First-principles data

| Crystal | Space group | System | experiment | Method | Calculated energy gap [eV] |
|---|---|---|---|---|---|
| Ti4VN4 | I4/m | (001) surface, 6.3 Å film | - | PBEsol+SOC | 0.00 |
| Hf2ZnN (hafnium zinc nitride) | R-3m, #166 | (11-20) surface plane, 4.8 Å thick | - | LDA | 0.00 |
| Ta-Mo compound Ta5Mo3 | P4/mmm, #123 | (110) surface plane, 11.4 Å thick | - | r²SCAN | 0.00 |
| ErTiGe (erbium titanium germanide) | - | (001) slab, around 8 angstroms thick, outermost erbium swapped out for lanthanum | - | r²SCAN | 0.00 |
| Ta3Mo | C2/m | (100) surface, 9.2 Å film | - | HSE06 | 0.00 |
| BaSiS3 | C2/m, #12 | - | - | HSE12+SOC | 4.23 |
| Pt-Sn compound PtSn4 | Ccce, #68 | - | band gap 0 eV (orthorhombic PtSn4 type, metallic, no gap) | r²SCAN | 0.00 |
| CuInSbS4 | Imma | - | - | BEEF-vdW | 0.00 |
| CaIn2Ir4Sn4 | - | (001) film, about 14 Å thick (on the ordered crystal's own axes), with Si for the outermost Sn | - | HSE12 | 0.00 |
| La-Pd-Hg compound LaPd2Hg2 | Fmmm, #69 | - | - | PBEsol | 0.00 |
| Fe-Pt-Ni compound Fe2PtNi | I-4m2, #119 | - | - | HSEsol | 0.00 |
| MgZn4S3Se2 | I-4m2, #119 | - | - | r²SCAN | 2.56 |
| Nb-Rh-Ni compound NbRhNi | Amm2, #38 | (010) surface plane, 3.6 Å thick | - | HSEsol | 0.00 |
| PdPtGe (palladium platinum germanide) | I-4m2, #119 | (100) surface plane, 9.9 Å thick | - | r²SCAN | 0.00 |
| CoMoAs2 (cobalt molybdenum arsenide) | P6_3/mmc, #194 | - | - | r²SCAN+rVV10 | 0.00 |
| ZrTaSi (zirconium tantalum silicide) | I4/mmm, #139 | - | - | PBEsol | 0.00 |